Simulation summary

1. Mg2Zr3N5 (space group I4/mmm): DFT-PBEsol formation enthalpy -1.6 eV per atom
2. Pd2SbTe3 (space group Cm): r2SCAN+rVV10 density ρ 8.15 g/cm3, E_coh per atom 3.51 eV per atom, DOS at EF 0.344 per eV per atom
3. barium oxide (BaO) (space group #194): r2SCAN+rVV10 shear elastic modulus 13 GPa, tensile modulus 37 GPa; vs measured: BaO (Fm-3m): shear modulus = 35.4 GPa
4. Sr3TaAs3O (space group #62): the study of doping limits (r2SCAN+rVV10, against HSE06's band edges) upper limit of the Fermi level under n-type doping, measured down from the CBM -0.50 eV, p-type pinning energy relative to the VBM -0.34 eV